Simulation summary

crystal & symmetry & system & measured & theory & result \\
\hline
orthorhombic HfZr$_2$NbN$_4$ & Cmmm & (001) biaxial strain, ε = +1.5% & - & DFT (PBEsol) & unit-cell edge length a 6.462 Å; cell length b 9.128 Å; lattice parameter c 3.142 Å; theoretical density 9.137 g cm⁻³; average nearest-neighbor distance ⟨d$_{NN}$⟩ 2.245 Å; d$_{min}$(Nb–first shell) 2.281 Å \\
trigonal Pb$_5$C$_3$Ge$_2$ & P3m1 & under 0.5 GPa & - & r2SCAN meta-GGA & unit-cell edge length a 3.758 Å; lattice parameter c 19.26 Å; theoretical density 8.582 g cm⁻³; average nearest-neighbor distance ⟨d$_{NN}$⟩ 2.442 Å; d$_{min}$(Pb–first shell) 2.278 Å; volumetric change -1.622 % \\
Ga2AlSb3 & C2/m & -2% biaxial strain in the (001) plane & - & r2SCAN meta-GGA & unit-cell edge length a 5.868 Å; cell length b 5.585 Å; lattice parameter c 8.322 Å; theoretical density 6.490 g cm⁻³; average nearest-neighbor distance ⟨d$_{NN}$⟩ 2.793 Å; d$_{min}$(Sb–first shell) 2.793 Å \\
tetragonal ZrTiS$_4$ & P$\bar{4}$m2 & under 2 GPa & - & DFT (PBEsol) & unit-cell edge length a 4.246 Å; lattice parameter c 6.131 Å; theoretical density 4.017 g cm⁻³; average nearest-neighbor distance ⟨d$_{NN}$⟩ 2.462 Å; d$_{min}$(Ti–first shell) 2.429 Å; maximum first-shell bond length around titanium 2.429 Å \\
orthorhombic RuW$_2$NbO$_8$ & Cmmm & +1.5% [001] uniaxial strain & - & DFT (PBEsol) & unit-cell edge length a 6.828 Å; cell length b 6.878 Å; lattice parameter c 5.665 Å; theoretical density 8.610 g cm⁻³; average nearest-neighbor distance ⟨d$_{NN}$⟩ 1.974 Å; d$_{min}$(O–first shell) 1.941 Å \\
monoclinic CoPdSi$_2$ & P2$_1$ & +1.5% [010] uniaxial strain & - & DFT (PBEsol) & unit-cell edge length a 4.569 Å; cell length b 4.681 Å; lattice parameter c 4.575 Å; theoretical density 7.523 g cm⁻³; average nearest-neighbor distance ⟨d$_{NN}$⟩ 2.379 Å; d$_{min}$(Si–first shell) 2.351 Å \\
trigonal YbMg$_2$Bi$_2$ & P$\bar{3}$m1 & (0001) biaxial strain, ε = -1.2% & unstrained YbMg2Bi2 (trigonal CaAl2Si2-type, P-3m1): a = 4.726, c = 7.645 Å (300 K, powder XRD) & DFT (PBE) & unit-cell edge length a 4.708 Å; lattice parameter c 7.718 Å; theoretical density 7.168 g cm⁻³; average nearest-neighbor distance ⟨d$_{NN}$⟩ 2.989 Å; d$_{min}$(Bi–first shell) 2.918 Å; maximum first-shell bond length around bismuth 3.273 Å \\
orthorhombic germanium(II) fluoride & Pnma & - & GeF2 (orthorhombic, P212121): density 3.64 g/cm³ (298 K) & rev-vdW-DF2 & unit-cell edge length a 8.330 Å; cell length b 5.313 Å; lattice parameter c 4.326 Å; theoretical density 3.838 g cm⁻³; average nearest-neighbor distance ⟨d$_{NN}$⟩ 1.904 Å; d$_{min}$(Ge–any atom) 1.859 Å \\
tetragonal CaFe$_2$S$_4$ & I4$_1$/amd & - & - & DFT (PBE) & unit-cell edge length a 6.805 Å; lattice parameter c 11.19 Å; theoretical density 3.590 g cm⁻³; average nearest-neighbor distance ⟨d$_{NN}$⟩ 2.379 Å; d$_{min}$(S–first shell) 2.339 Å; maximum first-shell bond length around sulfur 2.355 Å \\
ZrSnSe4 & P-4m2 & at 3 GPa & - & DFT (PBE) & unit-cell edge length a 4.587 Å; lattice parameter c 7.011 Å; theoretical density 5.919 g cm⁻³; average nearest-neighbor distance ⟨d$_{NN}$⟩ 2.663 Å; d$_{min}$(Sn–first shell) 2.707 Å; maximum first-shell bond length around tin 2.707 Å \\
monoclinic In$_2$GaAlP$_4$ & Cm & - & - & DFT (PBEsol) & unit-cell edge length a 13.26 Å; cell length b 3.997 Å; lattice parameter c 6.947 Å; theoretical density 4.122 g cm⁻³; average nearest-neighbor distance ⟨d$_{NN}$⟩ 2.405 Å; lattice angle β of the conventional cell 99.91 ° \\
trigonal HfZr$_2$WN$_4$ & P3m1 & under 4.5 GPa & - & DFT (PBE) & unit-cell edge length a 3.065 Å; lattice parameter c 11.13 Å; theoretical density 11.02 g cm⁻³; average nearest-neighbor distance ⟨d$_{NN}$⟩ 2.204 Å; average Zr-site bond length (6 nearest neighbors) 2.283 Å \\
monoclinic TaMo$_3$S$_5$Te$_3$ & Pm & +0.8% [100] uniaxial strain & - & r2SCAN+D3(BJ) & unit-cell edge length a 5.828 Å; cell length b 3.236 Å; lattice parameter c 13.34 Å; theoretical density 6.678 g cm⁻³; average nearest-neighbor distance ⟨d$_{NN}$⟩ 2.497 Å; d$_{min}$(S–first shell) 2.386 Å \\
hexagonal FeB$_3$N$_4$ & P$\bar{6}$m2 & - & - & PBE+D3(BJ) & unit-cell edge length a 2.690 Å; lattice parameter c 12.97 Å; theoretical density 2.949 g cm⁻³; average nearest-neighbor distance ⟨d$_{NN}$⟩ 1.553 Å; d$_{min}$(Fe–first shell) 1.553 Å; maximum first-shell bond length around iron 1.553 Å \\
TiNbCo6 & P-6m2 & - & - & DFT (PBEsol) & unit-cell edge length a 5.058 Å; lattice parameter c 4.064 Å; theoretical density 9.117 g cm⁻³; average nearest-neighbor distance ⟨d$_{NN}$⟩ 2.438 Å; d$_{min}$(Ti–first shell) 2.530 Å; maximum first-shell bond length around titanium 2.538 Å \\
Dy3V4Ni9C2 & P6/mmm & - & - & DFT (PBE) & unit-cell edge length a 5.066 Å; lattice parameter c 10.83 Å \\
rhombohedral Sn$_7$Si$_9$ & R3m & (0001) biaxial strain, ε = -3% & - & DFT (PBEsol) & unit-cell edge length a 4.055 Å; lattice parameter c 83.92 Å; theoretical density 4.519 g cm⁻³; average nearest-neighbor distance ⟨d$_{NN}$⟩ 2.463 Å; d$_{min}$(Sn–first shell) 2.529 Å; maximum first-shell bond length around tin 2.812 Å \\
hexagonal-diamond germanium & - & - & Ge (P63/mmc): a = 3.986, c = 6.577 Å (nanostructure, synchrotron X-ray diffraction); Ge (diamond cubic, Fd-3m): density 5.35 g/cm³ (given as specific gravity) & DFT (PBE) & unit-cell edge length a 4.056 Å; lattice parameter c 6.690 Å; theoretical density 5.061 g cm⁻³; average nearest-neighbor distance ⟨d$_{NN}$⟩ 2.488 Å; d$_{min}$(Ge–first shell) 2.488 Å; maximum first-shell bond length around germanium 2.504 Å \\
rhombohedral SnTiN$_2$ & R$\bar{3}$m & - & - & DFT (PBEsol) & unit-cell edge length a 3.088 Å; lattice parameter c 17.49 Å; theoretical density 6.713 g cm⁻³; average nearest-neighbor distance ⟨d$_{NN}$⟩ 2.208 Å; d$_{min}$(Sn–first shell) 2.542 Å; maximum first-shell bond length around tin 2.542 Å \\
Gd4PtGa12 & Im-3m & - & - & PBE+U & unit-cell edge length a 8.695 Å \\
rhombohedral Ca$_2$MgCo$_9$ & R3m & - & - & DFT (PBE) & unit-cell edge length a 4.985 Å; lattice parameter c 23.74 Å \\
cubic Pb$_2$ZrNbO$_6$ & Fm$\bar{3}$m & - & - & DFT (PBE) & unit-cell edge length a 8.255 Å; theoretical density 8.201 g cm⁻³; average nearest-neighbor distance ⟨d$_{NN}$⟩ 2.209 Å; d$_{min}$(Pb–any atom) 2.919 Å \\
monoclinic PbGe$_5$ & C2/m & -1.5% [100] uniaxial strain & - & DFT (PBE) & unit-cell edge length a 15.59 Å; cell length b 4.142 Å; lattice parameter c 10.24 Å; theoretical density 5.948 g cm⁻³; average nearest-neighbor distance ⟨d$_{NN}$⟩ 2.542 Å; d$_{min}$(Ge–first shell) 2.453 Å \\
TaSnS2 & P63/mmc & -1% biaxial strain in the (0001) plane & unstrained TaSnS2 (P63/mmc): a = 3.306, c = 17.442 Å (powder X-ray diffraction), density 7.31 g/cm³ (density from cell, neutron powder diffraction) & r2SCAN meta-GGA & unit-cell edge length a 3.293 Å; lattice parameter c 17.57 Å; theoretical density 7.322 g cm⁻³; average nearest-neighbor distance ⟨d$_{NN}$⟩ 2.554 Å; d$_{min}$(S–first shell) 2.464 Å; maximum first-shell bond length around sulfur 2.464 Å \\
Heusler MnCo$_2$Si & Fm$\bar{3}$m & - & a = 5.67 Å (L21) & DFT (PBE) & unit-cell edge length a 5.626 Å; theoretical density 7.492 g cm⁻³; average nearest-neighbor distance ⟨d$_{NN}$⟩ 2.436 Å \\
orthorhombic MnFe$_2$CoNi$_8$ & Pmm2 & -1.2% [010] uniaxial strain & - & DFT (PBE) & unit-cell edge length a 3.554 Å; cell length b 3.529 Å; lattice parameter c 10.68 Å; theoretical density 8.615 g cm⁻³; average nearest-neighbor distance ⟨d$_{NN}$⟩ 2.487 Å; d$_{min}$(Co–first shell) 2.465 Å \\
hexagonal Mn$_3$Fe$_3$SnGe & P$\bar{6}$m2 & - & - & DFT (PBEsol) & unit-cell edge length a 5.235 Å; lattice parameter c 4.150 Å; theoretical density 8.830 g cm⁻³; average nearest-neighbor distance ⟨d$_{NN}$⟩ 2.486 Å; d$_{min}$(Ge–first shell) 2.607 Å; maximum first-shell bond length around germanium 2.621 Å \\
orthorhombic TmDy$_2$Ni$_4$Si$_4$ & Immm & - & - & DFT (PBE) & unit-cell edge length a 4.027 Å; cell length b 6.541 Å; lattice parameter c 13.24 Å \\
cubic Sr$_4$Bi$_3$ & I$\bar{4}$3d & - & a = 10.101 Å (single crystal, single-crystal X-ray diffraction) & DFT-LDA & unit-cell edge length a 9.908 Å; theoretical density 6.674 g cm⁻³; average nearest-neighbor distance ⟨d$_{NN}$⟩ 3.329 Å \\
orthorhombic Fe$_2$PtNi$_5$ & Pmm2 & +2% [001] uniaxial strain & - & DFT (PBEsol) & unit-cell edge length a 3.545 Å; cell length b 3.545 Å; lattice parameter c 14.45 Å; theoretical density 10.98 g cm⁻³; average nearest-neighbor distance ⟨d$_{NN}$⟩ 2.482 Å; d$_{min}$(Ni–first shell) 2.468 Å \\
monoclinic InGa$_3$Se$_4$ & Cm & (100) biaxial strain, ε = -1.6% & - & r2SCAN+D3(BJ) & unit-cell edge length a 16.63 Å; cell length b 3.754 Å; lattice parameter c 6.517 Å; theoretical density 5.271 g cm⁻³; average nearest-neighbor distance ⟨d$_{NN}$⟩ 2.460 Å; d$_{min}$(Ga–first shell) 2.429 Å \\
GeSi7C8 & R3m & -2% uniaxial strain along [0001] & - & DFT (PBE) & unit-cell edge length a 3.121 Å; lattice parameter c 59.92 Å; theoretical density 3.600 g cm⁻³; average nearest-neighbor distance ⟨d$_{NN}$⟩ 1.878 Å; d$_{min}$(Ge–first shell) 1.928 Å; maximum first-shell bond length around germanium 1.973 Å \\